beta-NaFeO2-type ZnGeN₂, (100) surface, 13.6 Å thick layer / GGA-PBE / electron affinity (EA): 4.0 eV
cubic CdS [No. 216], (110) surface, 12.6 Å thick layer / PW91 / electron affinity (EA): 4.6 eV; vs expt.: CdS (P63mc): electron affinity = 4.5 eV (n-type)
Ga₂Al₃AsSb₄ [No. 44], (100) surface, 8.7 Å thick layer / GGA-PBE / electron affinity (EA): 4.1 eV
W₂S₃Se [No. 8], nanosheet, 3-layer stack / HSE06@PBE (remark: doubtful) / electron affinity (EA): 4.5 eV
InSe [No. 160], nanosheet, 2-layer stack / PBE0@PBE / electron affinity (EA): 4.0 eV; vs expt.: InSe (layered, R3m): electron affinity = 4.45 eV (few layers)
SiO2, (001) film, about 8 Å thick, with Sn for the outermost Si / HSE / electron affinity (EA): 4.2 eV
In₂CS [No. 160], (112̄0) surface, 7.6 Å thick layer / rSCAN / electron affinity (EA): 4.3 eV
GeSb₂Se₂Te₂ [No. 160], nanosheet, 1 monolayer / rev-vdW-DF2 (remark: doubtful) / electron affinity (EA): 5.2 eV
Rb2SnF6 [P-3m1], (11-20) surface, 9.3 Å film / r²SCAN / electron affinity (EA): 2.9 eV
Sc₂In₃AlN₆, (010) thin film, ≈10-Å-thick layer, indices in the ordered crystal's lattice basis / rSCAN / electron affinity (EA): 3.5 eV
SiGe [Imm2], (100) surface, 3.9 Å film, hydrogen-capped / HSE06@PBE / electron affinity (EA): 2.6 eV
CdZnSeTe [No. 160], (112̄0) surface, 10.5 Å thick layer / DFT-LDA / electron affinity (EA): 4.3 eV
Cd₃HgTe₄ [No. 8], (010) surface, 11.5 Å thick layer / GGA-PBEsol / electron affinity (EA): 4.1 eV
NaNbO₃ [No. 161], (112̄0) surface, 11.0 Å thick layer / DFT-LDA / electron affinity (EA): 4.2 eV
SnGe₃ [No. 156], (112̄0) surface, H-capped slab of thickness 4.2 Å / r²SCAN / electron affinity (EA): 2.7 eV
LaTaO₄ [No. 36], (010) surface, 22.0 Å thick layer / GGA-PBEsol / electron affinity (EA): 3.0 eV
BaSrF4 [R-3m], (11-20) surface, 4.3 Å film / GGA-PBE / electron affinity (EA): 1.2 eV
InScAl₂O₆ [No. 14], (010) surface, 5.1 Å thick layer / DFT-LDA / electron affinity (EA): 4.5 eV
GeSi₂ [No. 156], (112̄0) surface, H-capped slab of thickness 5.8 Å / GGA-PBEsol / electron affinity (EA): 3.3 eV
Janus PtSSe, nanosheet, 1 monolayer / r²SCAN (remark: doubtful) / electron affinity (EA): 4.9 eV
Hf₄S₅Se₃ [No. 8], nanosheet, 1 monolayer / rev-vdW-DF2 / electron affinity (EA): 5.3 eV
theta-Al₂O₃, (100) surface, 11.6 Å thick layer / HSE06@PBE / electron affinity (EA): 2.2 eV; vs expt.: Al2O3 (amorphous): electron affinity = 3 eV
Cs₂TiBrICl₄ [No. 107], (100) surface, 11.1 Å thick layer / DFT-LDA / electron affinity (EA): 5.0 eV
Mg₂Cd₂Se₃Te [No. 156], (112̄0) surface, 6.6 Å thick layer / RPBE / electron affinity (EA): 3.4 eV
Al3PSb2 [Imm2], (100) surface, 10.5 Å film / HSE06@PBE / electron affinity (EA): 4.2 eV
beta-Ga₂O₃, (100) surface, 6.0 Å thick layer / GGA-PBE / electron affinity (EA): 4.8 eV; vs expt.: electron affinity = 4 eV (single crystal, (100) face, photoemission spectroscopy)
A-Gd₂O₃, (0001) surface, 17.5 Å thick layer / HSE06+D3(BJ) / electron affinity (EA): 1.6 eV; vs expt.: Gd2O3 (Ia-3): electron affinity = 2.5 eV
HfZrO₄ [No. 7], (010) surface, 5.3 Å thick layer / GGA-PBE / electron affinity (EA): 3.3 eV
BN, neutral antisite N on the B sublattice in a sheet, 32 atoms/cell / HSE (remark: doubtful) / electron affinity (EA): 1.0 eV
ZrTiHf₄S₁₂, nanosheet / DFT-LDA / electron affinity (EA): 5.7 eV
CaPb3I8 [P-3m1], sheet, 1 layer / PBE+D3(BJ) / electron affinity (EA): 3.6 eV
GeSiO₄ [No. 20], (110) surface, 5.1 Å thick layer / vdW-DF-cx / electron affinity (EA): 4.2 eV